Calculated properties

| Formula | Space group | Case | lab value | Theory | Remark | Result |
|---|---|---|---|---|---|---|
| Ti$_3$S$_5$Se | P3m1 | - | - | rVV10 | without LO-TO splitting | highest zone-center phonon 364 cm⁻¹ |
| θ-Al2O3 | C2/m | - | band gap = 7.4 eV (θ) | M05-2X | - | calculated band gap 10.2 eV |
| Ti3FeAl4 | P4/mmm | - | - | DFT (PBEsol) | - | density of states within about 0.2 eV of the Fermi level 0.957 states/eV per atom; shear modulus (Hill average) 78.78 GPa; Young's modulus (Hill average) 196.9 GPa; elastic constant C11 221.7 GPa; elastic constant C12 78.20 GPa; elastic constant C13 104.6 GPa |
| A15 Mo$_3$Ge | - | - | formation enthalpy = -21 kJ/mol | r²SCAN+rVV10 | doubtful: it includes the strain energy of another functional's geometry | formation energy -0.2 eV per atom |
| Zr$_3$TaV$_4$Ge$_4$ | I4mm | - | - | hybrid DFT (HSE06) | - | elastic constant C33 344.0 GPa; elastic constant C44 106.9 GPa; Poisson's ratio (Hill average) 0.286; longitudinal speed of sound in a polycrystal 5.994 km/s; transverse speed of sound in a polycrystal 3.281 km/s; elastic Debye temperature 430.3 K |
| Co$_2$Pt$_2$IrAl | P4mm | - | - | DFT (r2SCAN) | - | formation energy -0.2 eV per atom |
| bismuth sulfoiodide | C2/m | - | BiSI (Pnma): formation enthalpy = -121.2 kJ/mol (powder, 298 K, EMF with an ionic-liquid electrolyte) | HSE06+D3(BJ) | - | formation energy -0.7 eV per atom |
| Nb$_6$Mo$_5$W | Imm2 | - | - | hybrid DFT (HSE06) | - | volume 16 Å³ per atom |
| Zn$_2$Hg$_4$Se$_5$Te | P3m1 | +3% biaxial strain in the (10-10) plane, other dimensions held | - | DFT (PBEsol) | - | lowest optical phonon at the zone centre (negative if imaginary) 18.39 cm⁻¹ |
| WPt$_2$Ni | I$\bar{4}$m2 | on the lattice of TaPt2Ni | - | DFT (PBEsol) | - | resistivity times mean free path, ρλ (mean over directions) 10.45 10⁻¹⁶ Ω m²; resistivity times mean free path, ρλ (in the basal plane) 8.132 10⁻¹⁶ Ω m²; resistivity times mean free path, ρλ (along c) 24.30 10⁻¹⁶ Ω m² |
| WMoIrRu | Pmmm | - | - | DFT (PBEsol) | - | density of states within about 0.2 eV of the Fermi level 0.765 states/eV per atom; mean Fermi velocity 6.148 10⁵ m/s; shear modulus (Hill average) 168.0 GPa; Young's modulus (Hill average) 431.8 GPa; Drude plasma energy (mean over directions) 7.795 eV; resistivity times mean free path, ρλ (mean over directions) 5.760 10⁻¹⁶ Ω m² |
| LiLaCoAl2 | P4/mmm | - | - | PBEsol+SOC | - | calculated band gap 0.0 eV |
| PtCdAgZn | P4mm | - | - | PET-MAD-S 1.6 (machine-learned potential) | without LO-TO splitting | highest zone-center phonon 187 cm⁻¹ |
| antiperovskite Sr$_3$NSb | - | -3% biaxial strain in the (001) plane, other dimensions held | unstrained Sr3NSb (Pm-3m): band gap = 1.15 eV (powder, diffuse reflectance) | MS2 | - | calculated smallest direct gap 0.207 eV |
| Si$_5$C | Imm2 | at 3 GPa | - | DFT (PBEsol) | doubtful | electron-phonon coupling constant λ 0.215; electrons' mean free path at 300 K 12.04 nm |
| W$_2$Nb | Cmcm | +2.4% biaxial strain in the (100) plane | - | DFT (PBEsol) | - | lowest optical phonon at the zone centre (negative if imaginary) 121.2 cm⁻¹ |
| InHCl | Immm | on the lattice of InHBr | - | DFT (PBEsol) | - | mean electronic relative permittivity 4.157; long-wavelength refractive index (mean over directions) 2.039 |
| ZnAu$_2$GeS$_2$Se$_2$ | C2 | - | - | DFT (r2SCAN) | - | hole mass (harmonic mean over directions) 0.316 m_e |
| CsK$_2$Bi | Immm | - | - | DFT (PBEsol) | - | formation energy -0.4 eV per atom |
| ZrTiCo$_2$Si$_2$ | Imma | - | - | HSE12s | - | density of states within about 0.4 eV of the Fermi level 0.438 states/eV per atom; highest zone-centre vibration of the computed cell 446.2 cm⁻¹; energy of mixing from ZrCoSi and TiCoSi in the P4/nmm structure 26.45 meV/atom |
| MgSc$_2$HfO$_6$ | R3 | - | - | DFT (PBEsol) | - | elastic constant C33 245.8 GPa; elastic constant C44 80.16 GPa; Poisson's ratio (Hill average) 0.297; longitudinal speed of sound in a polycrystal 7.032 km/s; transverse speed of sound in a polycrystal 3.781 km/s; elastic Debye temperature 557.2 K |
| ScNi$_4$Pb | Cmmm | - | - | hybrid DFT (HSE06) | - | bulk modulus 141 GPa |
| Al$_4$P$_2$AsSb | Pmm2 | - | - | rSCAN | - | electron effective mass 0.28 electron masses |
| Ag$_2$WTe$_4$ | I$\bar{4}$2m | - | - | DFT (LDA) | - | hole mass (harmonic mean over directions) 0.468 m_e |